Simulation summary

compound, space group, system, functional, remark, result, experiment
tetragonal Cr3 V2, "I4/mmm, No. 139", ε_biax = +0.5% in the (110) plane, r2SCAN+rVV10, -, mean density of states in a window of roughly ±0.2 eV centred on EF 0.642 states/eV per atom; energy relative to the unstrained structure 0.652 meV atom⁻¹; mean in-plane stress σ∥ (positive = tensile) 1.666 GPa, -
cubic Cr3 Si1, "Pm-3n, No. 223", -, r2SCAN-L, -, atomic volume 11.2 Å3/atom, volume 11.81 Å³/atom (diffraction)
LaPdCuZn, R3m, -1.2% biaxial strain in the (11-20) plane, DFT-HSE06, without LO-TO splitting, ω_max(Γ) 193 1/cm, -
tetragonal Au1 Ga1 Y1 Zn2, "I-4m2, No. 119", -, DFT-HSE06, -, calculated energy band gap 0.00 eV, -
cubic Hg3 S4 Sn1, "P-43m, No. 215", -, TM, -, electron effective mass m* 0.30 mₑ, -
orthorhombic Pb3 Se2 Sn1 Te2, "Fmm2, No. 42", -, DFT-r2SCAN, without LO-TO splitting, ω_max(Γ) 131 1/cm, -
cubic Co1 Fe2 Si1, "F-43m, No. 216", constrained to the Fe2CoGe lattice, BEEF-vdW, -, calculated energy band gap 0.00 eV, -
triclinic Li1 S8, "P-1, No. 2", -, DFT (LDA), -, atomic volume 19.1 Å3/atom, -
orthorhombic O2 Sr1 Zn1, "Pnma, No. 62", -, DFT-r2SCAN, -, min. optical phonon freq. at Γ (imag. as negative) 42.15 1/cm, -
orthorhombic Mn2 Nb1 Ta3, "Fmm2, No. 42", -, DFT-HSE06, doubtful: it relaxed to a cell whose proportions differ from the given one's by over 8%, atomic volume 16.1 Å3/atom, -
alpha-Sr2CrO4, I4/mmm, -, DFT-PBEsol, -, net spin moment 0.28 μB per atom, -
TaPdGeSi, Pmn21, -, DFT-HSE06, -, bulk modulus K 160 GPa, -
triclinic Cl5 Co1 F1 Sn1, "P1, No. 1", pressure: 1 GPa, DFT-PBEsol, without LO-TO splitting, ω_max(Γ) 391 1/cm, -
tetragonal Au3 Ba1 In1, "I4mm, No. 107", -, DFT-r2SCAN, -, mean density of states in a window of roughly ±0.2 eV centred on EF 0.384 states/eV per atom, -
antiperovskite La3InO, -, +1.5% uniaxial strain parallel to [110], SevenNet-l3i5 (machine-learned potential), -, "energy relative to the unstrained structure 0.859 meV atom⁻¹; σ (uniaxial, tension positive) 0.681 GPa", -
monoclinic Cd1 Mg2 S2 Se2 Zn1, "C2, No. 5", -, DFT-HSE06, doubtful: it includes the strain energy of another functional's geometry, energy relative to the composition-weighted average of Mg2CdZnSe4 and Mg2CdZnS4 in their I-42m forms 4.091 meV atom⁻¹, -
Ba2TaNO3, Cmcm, -, DFT-HSE06, -, volumetric mass density 7.582 g/cc; average distance from each atom to its closest neighbor 2.230 angstrom; a 13.35 angstrom; b 5.848 angstrom; c-axis lattice parameter 5.810 angstrom; average Ba-site bond length (8 nearest neighbors) 2.830 angstrom, -
tetragonal Hg1 Mg2 S4 Zn1, "P-42m, No. 111", -, DFT-PBEsol, -, bulk modulus K 63 GPa, -
tetragonal Cu1 Mo5, "P4/mmm, No. 123", -, DFT-PBEsol, -, c-axis resistivity–mean free path product 7.393 10⁻¹⁶ Ω m², -
tetragonal Ga1 Hf4 Rh1, "P4/mmm, No. 123", -, PET-MAD-S 1.6 (machine-learned potential), -, elastic constant C44 76.27 GPa; Hill-averaged Poisson ratio 0.333; longitudinal wave velocity of the polycrystalline aggregate 3.769 km/s; transverse elastic wave velocity in the polycrystal 1.884 km/s; ΘD (elastic) 235.3 K, -
trigonal Ag2 Ca1 Se1 Te1, "P3m1, No. 156", -, DFT-HSE06, -, calculated minimum direct band gap 1.230 eV, -
cubic Cd1 Ni1 Pb1 Rh1, "F-43m, No. 216", -, PBEsol+DMFT, -, largest persistent d-electron local moment in the paramagnet 0.127 μB; largest equal-time local magnetic moment of any d shell 1.078 μB; m*/m_band 1.308, -
CsCl-type CdO, -, -, DFT-r2SCAN, -, mean density of states in a window of roughly ±0.2 eV centred on EF 0.284 states/eV per atom; average Fermi velocity 1.457 10⁵ m/s; energy difference ΔE with respect to the wurtzite phase 338.6 meV atom⁻¹, -
Sn2GeSi, P-4m2, -, PET-OMAD-S (machine-learned potential), -, formation energy 0.09 eV/atom, -